Calculated properties

r²SCAN gives LiNb2S4 [P-3m1] a volume per atom of 17.8 Å³ per atom.
r²SCAN predicts that a (110) slab of magnesium telluride (MgTe) [F-43m] (remark: on (110), nearest to Mg and Te) has an adsorption energy ΔE_ads of CH4 dissociated into neighboring fragments, calculated with r2SCAN of 2.07 eV.
r²SCAN gives a (332) slab of cobalt distannide (CoSn2) [I4/mcm] a surface energy σ of 0.82 J/m².
HSE gives BaCu2GeS4 [P3121] a calculated band-gap energy of 2.47 eV. When it is measured, the band gap is 2.49 eV (UV-vis diffuse reflectance).
r²SCAN gives the (110) surface of spinel Zn2SnO4 [Fd-3m] a surface energy σ of 1.08 J/m².
the study of doping limits (r2SCAN, against HSE06's band edges) gives Sr5Si2P6 [Pbam] an n-type doping limit below the CBM of 0.679 eV and an EF − EV at the p-type doping limit of -0.27 eV.
RPBE gives a (111) slab of PdAu3 [I4/mmm] a work function φ of 4.92 eV.
HSE gives BaZn2O3 [Pna2_1] a calculated minimum direct band gap of 3.57 eV.
HSE predicts that Ba3La4O9 [R3] has a calculated minimum direct band gap of 4.40 eV, a calculated Eg (with SOC) of 4.35 eV, a density of 5.87 g cm⁻³ and an energy relative to competing phases of 47 meV per atom.
r²SCAN gives a neutral Y monovacancy in Y2Pt2In [P4/mbm] (Y-rich growth conditions) a formation energy of 3.99 eV.
HSE06 with spin-orbit coupling where it matters, averaged at 300 K, over all directions predicts that Ag2HgGeTe2Se2 [C2] has an average hole effective mass (HSE06) of 0.39 m_e.
r2SCAN+rVV10 gives LiGaSe2 [I-42d] a formation energy of the most stable exchange antisite pair of 1.40 eV.
GGA-PBEsol predicts that D019 trititanium aluminide has a volume per atom of 16.1 Å³ per atom. In the lab, it shows a volume of 16.72 Å³/atom (300 K, diffraction).
r2SCAN+rVV10 gives a (110) slab of monoclinic silver antimony sulfide [C2/c] a surface energy σ of 0.47 J/m².
HSEsol predicts that In32TeSe32S15 [Imm2] has a magnetic moment of 0.00 μB per atom.
r²SCAN gives a neutral Zn vacancy in ilmenite-type ZnSnO3 [R-3] a total magnetic moment difference (cell with one vacancy minus perfect cell) of 2 μ_B.
a learned potential, on slabs that it relaxed and DFT didn't gives Ba2BiInSe5 [Cmc2_1] a Wulff-averaged surface energy from slabs optimized by a machine learning interatomic potential without DFT relaxation of 0.62 J/m², a Wulff area fraction of the main facet family from slabs relaxed with a machine-learning potential but not with DFT of 38 %, an equilibrium morphology flatness from MLFF-optimised slabs without DFT re-optimisation of 1.04, an equilibrium crystal shape (ECS) elongation from MLFF-relaxed slabs without DFT relaxation of 1.12 and a Wulff shape sphericity (MLIP-relaxed slabs, no DFT relaxation) of 0.95.
r²SCAN predicts that Ti8C5 [R-3m] has a density of 4.58 g cm⁻³, an energy relative to competing phases of 21 meV per atom, a cohesive energy (E_coh) of 6.66 eV/atom and an electronic DOS g(EF) of 0.34 per eV per atom.
r²SCAN predicts that Er3Pd8Sb4 [Fm-3m] has an incompressibility of 129 GPa.
HSE gives OsGa3 [P4_2/mnm] a calculated minimum direct band gap of 1.48 eV and a calculated Eg (with SOC) of 1.14 eV.
HSE gives Ca4NF5 [P2/m] a calculated band-gap energy of 3.63 eV.
r²SCAN predicts that Ti4OsBi2 [I4/mcm] has a magnetic moment of 0.00 μB per atom.
r²SCAN gives a neutral Sr vacancy in Sr3Ag4Ga4 [Immm] a total magnetic moment difference (cell with one vacancy minus perfect cell) of 0.00 μ_B.
r²SCAN gives BaZnBe2O4 [P-62c] a ΔEf of -2.58 eV/atom.
r2SCAN+rVV10 gives Nb7Fe6 [R-3m] a modulus of rigidity of 81 GPa and a Young's modulus of elasticity of 211 GPa.
r²SCAN predicts that InCr4Se8 [F-43m] has a density of 5.32 g cm⁻³, an energy relative to competing phases of 0 meV per atom, a cohesive energy (E_coh) of 3.59 eV/atom and an electronic DOS g(EF) of 0.61 per eV per atom.
r²SCAN predicts that the (110) surface of Ni3Si2 [Cmcm] (no spin) has a surface energy σ of 2.08 J/m².
GGA-PBEsol predicts that V7Cr [I4/mmm] has a ΔEf of -0.02 eV/atom.
r²SCAN predicts that FeCo6 [C2/m] has a density of 8.76 g cm⁻³, an energy relative to competing phases of 6 meV per atom, a cohesive energy (E_coh) of 4.77 eV/atom and an electronic DOS g(EF) of 0.86 per eV per atom.
r²SCAN gives Hf5ZrN6 [P-3m1] a volume per atom of 11.8 Å³ per atom.
HSE predicts that titanium niobium oxide (TiNb2O7) [Cm] has a calculated minimum direct band gap of 3.86 eV, a calculated Eg (with SOC) of 3.69 eV, a density of 4.33 g cm⁻³ and an energy relative to competing phases of 11 meV per atom. In experiments on TiNb2O7 (monoclinic, C2/m), the density is 4.34 g/cm³.
r2SCAN+rVV10 predicts that a (110) slab of Nd3AlSe6 [Cmc2_1] (atoms: as cut) (remark: 4f levels left out) has a semilocal IP of 4.80 eV and an electron affinity (semilocal DFT) of 2.80 eV.